Formula	Space group	Case	experimental value	Theory	Remark	Result
Ti4PbSiN2	P-6m2	on the lattice of Ti4SnSiN2	-	PBEsol	-	K0 179 GPa
Co2PtPdNi4	Pmm2	-	-	EAM (force field)	without LO-TO splitting	highest-frequency Γ mode without LO–TO splitting 290 1/cm
CoZr2Ge	No. 11	under biaxial strain of -1% in the (010) plane	-	r²SCAN	-	longest Zr bond length in the first coordination shell 3.013 Å; out-of-plane strain normal to (010) 1.108 %
FeSbTe	P21/c	-	-	r²SCAN	-	V/N 20 Å^3/atom
Bi2LaO4Cl	No. 123	-	Bi2LaO4Cl (P21/c): band gap = 2.79 eV (powder, optical absorption edge)	LDA+U	-	computed band-gap energy 1.1 eV
CaPb4Te5	No. 166	-	-	PBEsol	-	V/N 33 Å^3/atom
AlIn5As6	No. 6	-	-	HSE06	-	unit-cell edge length a 7.384 Å; unit-cell parameter b 4.262 Å; lattice parameter c 10.44 Å; D_calc 5.308 g/cm^3; average nearest-neighbor distance 2.577 Å; cell angle beta (conventional cell) 89.97 deg
Zn4NiPtScLa	No. 38	-	-	LDA	doubtful: it includes the strain energy of another functional's geometry	E_form -0.5 eV/atom
NiCr3Si4	No. 146	-	-	PBEsol	-	V/N 12 Å^3/atom
MnCuO2	No. 2	-	-	PBEsol	-	ΘD (elastic) 402.3 K
Cu3SeF8	No. 21	-	-	r²SCAN	-	D_calc 4.137 g/cm^3; average nearest-neighbor distance 1.969 Å; unit-cell edge length a 5.350 Å; lattice parameter c 6.388 Å; ⟨dNN⟩ (Se site, 6-fold coordination) 1.957 Å
Pb3Al2La2Ge	No. 156	under uniaxial strain of -0.8% in the [11-20] direction	-	r²SCAN	-	electronic density of states near the Fermi level (within about 0.2 eV) 0.504 states/eV per atom
W5Mo4	No. 164	lattice parameters set to Ta4W5 values	-	PBEsol	-	electronic density of states near the Fermi level (within about 0.2 eV) 0.546 states/eV per atom; Voigt–Reuss–Hill shear modulus 125.7 GPa; VRH-averaged elastic modulus E 321.0 GPa; stiffness matrix element C11 404.8 GPa; stiffness matrix element C12 154.8 GPa; stiffness matrix element C13 163.3 GPa
NiSe2	No. 164	-	-	optB86b-vdW	doubtful: it includes the strain energy of another functional's geometry	total energy with respect to the pyrite-type structure -26.54 meV/atom
LiLuNiSn	F-43m	-	-	PBEsol	-	computed smallest direct gap 0.933 eV
Sc2AgZn	Pmma	+1.5% biaxial strain in the (001) plane, other dimensions held	-	r²SCAN	-	average nearest-neighbor distance 2.915 Å; d_min(Zn–first shell) 2.882 Å; longest Zn bond length in the first coordination shell 3.445 Å
Al7NSb6	I-4m2	-	-	PBEsol	-	V/N 25 Å^3/atom
GaHg2AuTe4	No. 121	-	-	PBEsol	-	V/N 32 Å^3/atom
In3Se4	No. 166	-	-	r2SCAN-L	-	electronic density of states near the Fermi level (within about 0.2 eV) 0.164 states/eV per atom
Pd2Si	No. 225	-	Pd2Si (P-62m): volume = 13.94 Å³/atom (diffraction)	PET-OMat-S (machine-learned potential)	-	V/N 16 Å^3/atom
SnSSe	P63mc	-	-	HSE06	-	computed smallest direct gap 1.753 eV
Zn2PN3	Cmc21	+2.4% uniaxial strain along [100], other dimensions held	-	HSE06	-	computed smallest direct gap 4.851 eV; strain energy 6.371 meV/atom; σ_uniaxial (tensile > 0) 7.976 GPa
Sn2Se3	No. 166	-	-	r2SCAN+rVV10	without LO-TO splitting	highest-frequency Γ mode without LO–TO splitting 245 1/cm
CoPt3GeSi3	Pm	-1.6% biaxial strain in the (010) plane	-	r²SCAN	-	electronic density of states near the Fermi level (within about 0.2 eV) 0.259 states/eV per atom; strain energy 6.396 meV/atom; half-trace of the in-plane stress tensor (compression negative) -4.439 GPa
H3PS4	No. 8	-	-	rev-vdW-DF2	-	computed smallest direct gap 2.654 eV
ScNaAs2O7	No. 5	under biaxial strain of +2% in the (001) plane	-	PBE0-1/3	-	computed smallest direct gap 7.335 eV
Al5IrTi2	No. 12	-	-	LDA	-	V/N 15 Å^3/atom
CdCa3O4	No. 47	-	-	MVS	-	average electron effective mass 0.38 m_0
Ti2Ag3	P4/nmm	-	-	LDA	doubtful: it includes the strain energy of another functional's geometry	total energy with respect to the I4/mmm structure -93.40 meV/atom
ordered Sr0.5Ca0.5P2	No. 5	external pressure of 1 GPa	-	PBEsol	doubtful: the k-mesh, or the interpolation on it, may be too coarse	electronic density of states near the Fermi level (within about 0.2 eV) 0.266 states/eV per atom
InCuIrZr	No. 216	-	-	PET-OMat-S (machine-learned potential)	-	E_form -0.4 eV/atom
C2H8CoN2O4Te2	P21/c	at 8 GPa	-	r²SCAN	-	largest on-site spin moment 2.541 Bohr magnetons